Within MACE-MPA-0 (machine-learned potential), a neutral Ba vacancy defect in Ba2ZrTiO6 in Fm-3m (40-atom cell, chemical potentials of the pure elements) is found to have a formation energy of 7.51 eV.
The (110) surface of L10 NiPt in P4/mmm (5.7 Å film) was studied in MEAM (force field), where its surface energy equals 2.18 J/m².
A sheet of Hf3ZrSe8 in C2/m (1 layer) was studied in PBE+D3(BJ), where its ionization energy equals 5.48 eV.
Within DFT-PBE, In substituting for Si (site 4 of 4) in Ni3PdSi4 in Pm (6.25% In) is found to have a density of states within about 0.4 eV of the Fermi level of 0.304 states/eV per atom.
The (110) surface plane of CoNi4Al5 in P4/mmm (6.0 Å thick film) was studied in DFT-PBEsol, where its surface energy equals 1.92 J/m².
A slab cut parallel to the (110) plane of ScInN2 (t_film ≈ 9 Å, surface ∥ parent {100}_cubic) was studied in DFT-PBEsol, where its lattice constant a equals 4.545 Å, its lattice constant b equals 4.600 Å, its mean distance to the nearest neighbour equals 2.214 Å and its height between the outermost atoms equals 6.954 Å.
Within DFT-PBEsol, HfO2 in Pca2_1 is found to have a theoretical smallest direct gap of 4.557 eV. In the lab, HfO2 (monoclinic, P21/c) shows a smallest direct gap of 5.61 eV (powder, 300 K, diffuse reflectance).
Within PW91, a neutral Sn vacancy defect in SnGe3 in Fmm2 (supercell of 32 atoms) is found to have a density of states within about 0.4 eV of the Fermi level of 0.237 states/eV per atom.
Li4SSe in R-3m was studied in revTPSS (remark: doubtful: it includes the strain energy of another functional's geometry), where its formation energy equals -1.36 eV per atom.
Within DFT-r2SCAN, a neutral Pd vacancy (site 1 of 2) in dhcp Pd in P63/mmc (36-atom cell, from the pure elements) is found to have a formation energy of 1.20 eV.
Within DFT-PBEsol, neutral Al on the As site in Al2AsSb in P3m1 (supercell of 36 atoms) (remark: doubtful: the moment doesn't fit the electron count, so bands are partly filled on this k-mesh) is found to have a theoretical widest gap near the Fermi level of 0.243 eV and a theoretical gap between filled and empty levels of 0.000 eV.
Within PBE+D3(BJ), SbBr3 in C2/m is found to have a shear modulus (Hill average) of 6.24 GPa, a Young's modulus (Hill average) of 16.00 GPa and a Poisson's ratio (Hill average) of 0.281.